## Cr<sub>4</sub>HfVC<sub>4</sub> (C2/m)
PET-OMat-S (machine-learned potential) results
remark: without LO-TO splitting
top optical phonon: 710 cm⁻¹

## GePb3 (P-4m2)
DFT (LDA) results
density of states within about 0.2 eV of the Fermi level: 0.325 states/eV per atom

## rhombohedral LaGaO3 (R-3c), started as R3c
SevenNet-l3i5 (machine-learned potential) results
volume: 12.2 Å³ per atom
measured: volume = 11.91 Å³/atom (diffraction)

## Fe<sub>4</sub>Co<sub>2</sub>PtNi (Amm2)
EAM (force field) results
remark: doubtful: it relaxed to a cell whose proportions differ from the given one's by over 8%; without LO-TO splitting
top optical phonon: 307 cm⁻¹

## ordered Hf<sub>0.25</sub>Zr<sub>0.25</sub>Ti<sub>0.5</sub>O<sub>2</sub> (I-4), (001)-plane biaxial strain: +2.4%
DFT-PBE results
strain normal to the (001) plane: -1.795 %

## NbReS<sub>2</sub>Se<sub>2</sub> (P-6m2)
rev-vdW-DF2 results
energy of formation: -0.62 eV per atom

## Li<sub>5</sub>PS<sub>4</sub>Cl<sub>2</sub> (Amm2), +1.5% strain along the [010] axis, no transverse cell relaxation
DFT-PBE results
computed band gap: 2.72 eV

## polar orthorhombic HfO<sub>2</sub> (Pca2<sub>1</sub>)
DFT-PBEsol results
volume: 11.0 Å³ per atom
measured: HfO2 (P21/c): volume = 11.53 Å³/atom (diffraction)

## Hg3PO4Br (P213)
SevenNet-0+D3(BJ) (machine-learned potential) results
shear modulus (Hill average): 5.70 GPa
Young's modulus (Hill average): 16.26 GPa
elastic constant C11: 40.42 GPa
elastic constant C12: 34.18 GPa
elastic constant C44: 8.54 GPa
Poisson's ratio (Hill average): 0.425

## KSnO<sub>3</sub> (P4mm)
DFT-PBE results
volume: 17.5 Å³ per atom

## MnCo<sub>3</sub> (Pm-3m)
PET-OMat-S (machine-learned potential) results
volume: 10.3 Å³ per atom

## CaMnSe<sub>2</sub> (I4<sub>1</sub>/amd)
r2SCAN+rVV10 results
remark: doubtful: it includes the strain energy of another functional's geometry
energy of formation: -1.59 eV per atom

## SnO2 (P6222)
PET-MAD-S 1.6+D3(BJ) (machine-learned potential) results
volume: 22.4 Å³ per atom
measured: SnO2 (P42/mnm): volume = 11.92 Å³/atom (diffraction)

## SnSi<sub>5</sub> (P3m1), +3.6% shear, axes [0001] and [11-20]
DFT-PBEsol results
computed band gap: 0.00 eV

## AlGaO<sub>3</sub> (Pnma)
DFT-PBEsol results
volume: 9.3 Å³ per atom

## ordered W<sub>0.5</sub>Mo<sub>0.5</sub>Se<sub>1.5</sub>Te<sub>0.5</sub>, nanosheet, in-plane uniaxial ε = +0.75%, ⊥ shortest lattice translation
HSE06@PBE results
computed smallest direct gap: 1.788 eV

## RuCoNiSi<sub>6</sub> (Imm2)
PET-OMat-S (machine-learned potential) results
remark: without LO-TO splitting
top optical phonon: 363 cm⁻¹

## BaPd2As2 (P4/mmm)
vdW-DF-cx results
computed band gap: 0.00 eV
measured: band gap = 0 eV (a metal, no gap)

## TlAg<sub>3</sub>Se<sub>2</sub> (C2/m), (001)-plane biaxial strain: -1.6%
DFT (r2SCAN) results
longest distance from Se to its first shell of neighbours: 2.773 Å
strain normal to the (001) plane: 2.518 %

## Sc<sub>2</sub>F<sub>3</sub>Br<sub>3</sub> (R3)
SevenNet-0+D3(BJ) (machine-learned potential) results
shear modulus (Hill average): 9.68 GPa
Young's modulus (Hill average): 25.51 GPa
elastic constant C11: 68.32 GPa
elastic constant C12: 31.77 GPa
elastic constant C13: 7.53 GPa
elastic constant C33: 22.50 GPa

## BiIn<sub>2</sub>GaO<sub>6</sub> (R3)
DFT-PBE results
volume: 13.3 Å³ per atom

## CaGd<sub>4</sub>Pd<sub>2</sub>Zn (I4/mcm)
PBE+U results
volume: 26.2 Å³ per atom

## 2H-GaS, (0001)-plane biaxial strain: -1.5%
PBE+D3(BJ) results
remark: without LO-TO splitting
top optical phonon: 367 cm⁻¹
measured: unstrained GaS (β, P63/mmc): highest zone-centre phonon = 357.6 cm⁻¹ (298 K, A1g mode, Raman)

## SnMoS<sub>2</sub>Se<sub>2</sub> (P3m1)
DFT-PBE results
density of states within about 0.2 eV of the Fermi level: 0.248 states/eV per atom